First-principles data

Mg<sub>2</sub>PbHg<sub>4</sub>Te<sub>7</sub> in R3m, rhombohedral, in the Mg<sub>2</sub>CdHg<sub>4</sub>Te<sub>7</sub> lattice; HSE06; calculated band gap: 0.72 eV
TiNbMo<sub>5</sub> in Fmm2, orthorhombic; MACE-MPA-0 (machine-learned potential) (remark: without LO-TO splitting); highest zone-center phonon frequency: 232 cm⁻¹
C2H4N2Se2 in P21/c; HSE06+D3; calculated smallest direct gap: 2.749 eV; hole mass (harmonic mean over directions): 1.272 m_e
TiNbCo5Pt in Pmm2; HSEsol; calculated band gap: 0.00 eV
Hf<sub>2</sub>SnS<sub>5</sub>Se in P3m1, trigonal, (0001) biaxial strain, ε = +3%; rev-vdW-DF2; volume: 23.7 Å³ per atom
C<sub>10</sub>H<sub>8</sub>Br<sub>2</sub>Cl<sub>2</sub>N<sub>2</sub>Pd in P-1, triclinic, at 2 GPa; HSE06+D3(BJ); calculated band gap: 3.79 eV
ZnBH<sub>5</sub> in C2/c, monoclinic; r2SCAN (remark: doubtful); hole mass (harmonic mean over directions): 1.059 m_e
Pd<sub>2</sub>AgCu<sub>3</sub> in I4/mmm, tetragonal, I4/mmm configuration, 67% heteroatomic pairs; PBEsol; bulk modulus: 169 GPa
Ba<sub>2</sub>HfOS<sub>3</sub> in Immm, orthorhombic; rSCAN; calculated band gap: 1.97 eV
wurtzite-stannite copper cadmium germanium sulfide, (010) biaxial strain, ε = +0.5%; HSE06; volume: 20.2 Å³ per atom [observed: unstrained Cu2CdGeS4 (Pmn21): volume 19.85 Å³/atom (diffraction)]
C5H10N2Te2 in C2/c, at 2 GPa; LDA; calculated smallest direct gap: 1.272 eV
Li2MnCl4 in I-42m; DD-r²SCANH; net magnetic moment: 0.71 μB per atom
cubic ZrO2 in Fm-3m; PBEsol; formation energy: -3.50 eV per atom [observed: ZrO2 (baddeleyite, P21/c): formation enthalpy -1100.6 kJ/mol]
Ag<sub>7</sub>Cu in R-3m, rhombohedral, -3% equibiaxial strain in (0001), other strain components zero; r2SCAN; density of states within about 0.2 eV of the Fermi level: 0.246 states/eV per atom; mean in-plane stress, positive in tension: -9.181 GPa
FePd<sub>2</sub>Se<sub>2</sub> in Ibam, orthorhombic, uniaxial [010] strain of -0.8%; PBEsol; volume: 15.2 Å³ per atom
Ru<sub>5</sub>Pt<sub>2</sub>Si<sub>2</sub>Ge<sub>2</sub> in P3m1, trigonal, at 5 GPa; r2SCAN; volume: 14.5 Å³ per atom